DFT results

When trigonal Zr2TiN3 (space group P-3m1) is calculated with WC, the electronic density of states near the Fermi level (within about 0.4 eV) is 0.358 states/eV per atom.
When N incorporated on the O sublattice (NO) in rutile-type WO2 (x_N = 6.25%) is calculated with LAK, the electronic density of states near the Fermi level (within about 0.4 eV) is 0.295 states/eV per atom.
We ran PBE0 on hexagonal WSeS (space group P-6m2) and found that its calculated largest energy gap near the Fermi level is 1.722 eV and its calculated ε(lowest unoccupied) − ε(highest occupied) is 1.722 eV. Experiment gives WSeS (P3m1) an optical gap of 1.9 eV (film, 1 layer, 0 K, photoluminescence).
When a neutral missing Co atom (VCo) (site 1 of 2) in monoclinic CaZrCo4Si4 (space group C2/m) (30-atom simulation cell, with respect to the elemental phases) is calculated with r2SCAN (remark: doubtful: it includes the strain energy of another functional's geometry), the E_form is 1.77 eV.
We ran LDA on a 2D sheet of MgSn2GeO4 and found that its highest Gamma-point phonon wavenumber of the calculated cell is 612.0 cm⁻¹.
When zinc-blende SiGe(110) (space group F-43m) (4.0-Å-thick slab passivated with hydrogen) is calculated with HSE06, the electron affinity χ is 2.56 eV.
When Al3PAs2 (space group P3m1) is calculated with HSE06, the calculated direct band gap is 2.851 eV.
When a neutral missing Ti atom (VTi) (site 2 of 2) in orthorhombic Ti2SiGe (space group Pmmm) (32-atom simulation cell, with respect to the elemental phases) is calculated with PBEsol, the E_form is 1.92 eV.
When rhombohedral CoPtSi4(11-20) (space group R-3m) (3.9 Å thick layer) is calculated with LDA, the calculated energy band gap is 0.00 eV.
When monoclinic Al4AsP3 (space group Cm) is calculated with PBEsol (remark: doubtful), the electron effective mass is 0.32 mₑ.
When a 2D sheet of rhombohedral Ga2SeS (space group R3m) (number of layers: 2) is calculated with LDA (remark: doubtful), the ionization energy is 5.42 eV.
We ran LDA on the (11-20) surface of ilmenite-type MgSnO3 (space group R-3) (10.6 Å film) and found that its electron affinity χ is 5.78 eV.
We ran PBEsol on F substituting for O (site 3 of 4) in HfZrO4 (space group P21/m) (12.5% F) and found that its lattice parameter a is 5.109 Å, its unit-cell parameter b is 3.626 Å, its lattice constant c is 7.140 Å, its average distance from the impurity site to the 2 nearest atoms is 2.223 Å and its volume change per atom is 0.454 %.
We ran PBEsol on C substituting for N (next to 6 Nb) in TaNb2N3 (space group P-6m2) (1 in 12) (remark: doubtful) and found that its electronic density of states near the Fermi level (within about 0.4 eV) is 0.201 states/eV per atom.
When trigonal Zn2SeTe(11-20) (space group P3m1) (4.2 Å thick layer) is calculated with PET-OMAD-S (machine-learned potential), the E_surf is 0.25 J m⁻².
When a neutral missing As atom (VAs) (site 2 of 3) in trigonal Al2PAs (space group P3m1) (48-atom simulation cell, with respect to the elemental phases) is calculated with r2SCAN, the E_form is 4.38 eV.
When a 2D sheet of orthorhombic VOClBr (space group Imm2) (number of layers: 3) is calculated with PBE+D3(BJ), the energy of cleavage is 0.28 J m⁻².
We ran PBE on cubic LiAg2Cd(110) (space group Fm-3m) (6.9 Å thick layer) (remark: doubtful) and found that its electronic density of states near the Fermi level (within about 0.2 eV) is 0.379 states/eV per atom.
We ran SevenNet-0+D3(BJ) (machine-learned potential) on bridgmanite (MgSiO3) and found that its V/N is 8.1 Å3/atom. In experiments on it, the volume is 8.13 Å³/atom (diffraction).
When cubic K2WBr6 (space group Fm-3m) is calculated with r2SCAN (remark: doubtful), the electronic density of states near the Fermi level (within about 0.4 eV) is 0.745 states/eV per atom.
When a neutral missing Hf atom (VHf) in tetragonal Hf2ZrTiO8 (space group I-42m) (simulation box of 24 atoms) is calculated with r2SCAN, the calculated largest energy gap near the Fermi level is 3.525 eV and the calculated ε(lowest unoccupied) − ε(highest occupied) is 3.525 eV.
When GaScO3 (space group C2/m) is calculated with PBE, the calculated energy band gap is 3.37 eV.
We ran PBE+D3(BJ) on a neutral In-on-Se antisite (site 1 of 3) in In3GaSe3S (space group P3m1) (32-atom cell) (remark: doubtful) and found that its net spin magnetisation per cell is 0.334 μB and its maximum spin magnetic moment on a single atom is 0.039 μB.
We ran HSE06 on tetragonal GaPO4(100) (space group I-4) (4.9 Å thick layer) and found that its ionization energy is 9.45 eV.
We ran r2SCAN on orthorhombic Ta2VC3(010) (space group Immm) (6.5 Å thick layer) and found that its E_surf is 1.56 J m⁻².
We ran PBE on a neutral Ge vacancy (site 3 of 3) in SnGe3Si8 (space group P3m1) (36-atom cell) and found that its average nearest-neighbor outward relaxation at the defect site is -0.344 Å and its max. displacement of host atoms is 0.624 Å.
We ran r2SCAN on rock-salt ScN(110) (11.2 Å thick layer) and found that its ionization energy is 3.31 eV.
We ran r2SCAN on ilmenite NiTiO3(0001) (18.1 Å thick layer) (remark: not the ground state; doubtful: it includes the strain energy of another functional's geometry) and found that its E_surf is 1.94 J m⁻².
We ran HSE06 on a neutral Se-on-Bi antisite (site 1 of 4) in Bi4Se3Te3 (space group Cm) (30-atom cell) (remark: doubtful: the run may have ended in a false, metastable or unconverged electronic or spin state) and found that its calculated largest energy gap near the Fermi level is 0.296 eV, its calculated ε(lowest unoccupied) − ε(highest occupied) is 0.000 eV, its net spin magnetisation per cell is 0.000 μB and its maximum spin magnetic moment on a single atom is 0.000 μB.
When a neutral vacancy (VTa) in cubic Ta (space group Im-3m) (32-atom simulation cell, with respect to the elemental phases) is calculated with EAM (force field), the E_form is 2.80 eV. In experiments on Ta (bcc, Im-3m), the vacancy formation energy is 2.8 eV.
We ran r2SCAN on C54 TiGe2(100) (space group Fddd) (3.7 Å thick layer) and found that its vacuum work function is 4.16 eV.
When C incorporated on the N sublattice (CN) (site 1 of 4) in trigonal CrMoN2 (space group P3m1) (x_C = 6.25%) is calculated with PBE (remark: doubtful), the electronic density of states near the Fermi level (within about 0.4 eV) is 0.562 states/eV per atom.